crystal & space group & system & functional & computed band gap E_g [eV] & observed \\
\hline
chalcopyrite CuInS2 & I-42d & (110) surface, 3.9 Å film & GGA-PBEsol & 1.4 & bulk CuInS2 (chalcopyrite, I-42d): band gap = 1.5 eV \\
2H-WS2 & P63/mmc & sheet, 1 layer & r²SCAN & 2.0 & WS2 (2H monolayer, P63/mmc): optical gap = 1.95 eV (monolayer, film, 280 K, photoluminescence) \\
beta-zinc diphosphide (001) surface & - & 3.7 Å thick layer & GGA-PBE & 0.9 & bulk ZnP2 (beta, monoclinic, P21/c): band gap = 1.6 eV (exciton optical spectroscopy) \\
MgSn2Br6 & P-31m & - & r²SCAN & 2.1 & - \\
Zr₂Hf₂CN₃ (11-20) surface & P-3m1 & 6.3 Å thick layer & DFT-LDA & 0.0 & - \\
wurtzite SiGe & P63mc & (11-20) surface, 3.9 Å film, hydrogen-capped & HSE06@PBE & 3.8 & Si0.5Ge0.5 (alloy, amorphous): optical gap = 1.43 eV (film, hydrogenated a-Si,Ge:H, about 50 at.% Ge, magnetron sputtered, Tauc plot) \\
MgGeBr6 & R3 & - & HSE & 2.5 & - \\
Zn₈SnMgO₁₀ & P-4 & - & GGA-PBEsol & 0.7 & - \\